{"compound": "AgAl3Fe2", "space_group": "P4/mmm", "method": "GGA-PBEsol", "volume [Å³ per atom]": 12.9}
{"compound": "cubic CaO3Si perovskite", "space_group": "Pm-3m", "system": "-1.5% biaxial strain in the (001) plane", "method": "r2SCAN meta-GGA", "volume [Å³ per atom]": 9.0, "lab value": "unstrained CaO3Si (P-1): volume 13.23 Å³/atom (diffraction)"}
{"compound": "Co4NbTi", "space_group": "Pmma", "method": "PET-OMat-S (machine-learned potential)", "volume [Å³ per atom]": 12.4}
{"compound": "GeIn4STe6", "space_group": "P-3m1", "system": "-2% biaxial strain in the (0001) plane", "method": "rev-vdW-DF2", "volume [Å³ per atom]": 28.9}
{"compound": "CTe2", "space_group": "Cmce", "method": "HSE06+D3", "volume [Å³ per atom]": 37.4}
{"compound": "S3Sn2Te3Zr", "space_group": "P3m1", "method": "rev-vdW-DF2", "volume [Å³ per atom]": 27.0}
{"compound": "AsCa2Cu3", "space_group": "R-3m", "method": "r2SCAN meta-GGA", "volume [Å³ per atom]": 17.8}
{"compound": "Y2Fe2O5", "space_group": "P42/m", "method": "PET-OMat-S (machine-learned potential)", "volume [Å³ per atom]": 12.8}